* AuTlTe2 [I-4m2]: PBEsol+D4 V/N 27.6 A^3/atom
* yttrium orthoniobate [P2₁, #4], at 6 GPa: DFT (PBEsol) V/N 11.3 A^3/atom [experiment: YNbO4 (C2/c) at ambient pressure: volume = 12.22 Å³/atom (diffraction)]
* TaCdPb₃P₄ [P4̄3m, #215], at 8 GPa: PET-OMat-S (machine-learned potential) V/N 25.6 A^3/atom
* ReMo3S4Se4 [Pm]: PBE+D3(BJ) V/N 18.4 A^3/atom
* AlGa₂As₃ [Imm2, #44], -1.6% biaxial strain in the (001) plane: GFN1-xTB (tight binding) V/N 22.8 A^3/atom
* SnGe₃Te₄ [R3m, #160]: PET-OMat-S (machine-learned potential) V/N 29.9 A^3/atom
* In3SbAs2 [Imm2]: DFT (PBEsol) V/N 30.3 A^3/atom
* SnMg₂S₃ [P3̄m1, #164]: DFT (PBEsol) V/N 19.7 A^3/atom
* Ti₃HfO₈ [C2/m, #12], -1.6% uniaxial strain along [001]: DFT (PBE) V/N 11.1 A^3/atom
* Ga₃In₃N₄Sb₂ [Cm, #8]: PET-MAD-S 1.6+D3(BJ) (machine-learned potential) V/N 17.6 A^3/atom
* ZrSn₂S₆ [P3̄m1, #164]: DFT-LDA V/N 21.4 A^3/atom
* fcc palladium: GFN1-xTB (tight binding) V/N 15.8 A^3/atom [experiment: volume = 14.75 Å³/atom (diffraction)]
* ScAgO3 [P63cm], at 8 GPa: PET-OMAD-S (machine-learned potential) V/N 11.6 A^3/atom
* β-divanadium pentoxide: CHGNet 0.3.0+D3(BJ) (machine-learned potential) (remark: doubtful: it relaxed to a cell whose proportions differ from the given one's by over 8%) V/N 11.2 A^3/atom [experiment: V2O5 (Pmmn): volume = 12.65 Å³/atom (diffraction)]
* PtZnP₂ [R3m, #160]: DFT (PBEsol) V/N 19.0 A^3/atom
* Ge2S3Se [P3m1]: SevenNet-l3i5+D3(BJ) (machine-learned potential) V/N 19.9 A^3/atom
* Al₂SeS [P3̄m1, #164]: MACE-MPA-0+D3(BJ) (machine-learned potential) V/N 23.1 A^3/atom
* cesium strontium bromide [Pnma, #62]: PET-OMat-S (machine-learned potential) V/N 42.4 A^3/atom
* MnFeO₂ [C2/m, #12]: revPBE V/N 10.7 A^3/atom
* fcc iridium: r2SCAN meta-GGA V/N 14.3 A^3/atom [experiment: volume = 14.15 Å³/atom (diffraction)]
* AgMo [Cmmm, #65]: PET-OMAD-S (machine-learned potential) V/N 15.7 A^3/atom
* GeSi₇ [P4̄3m, #215]: DFT (PBE) V/N 20.8 A^3/atom
* NbHf₂Sc [Pmm2, #25]: DFT (PBE) V/N 21.6 A^3/atom
* Sn₂SSe [Pmmn, #59]: MACE-MPA-0 (machine-learned potential) V/N 26.5 A^3/atom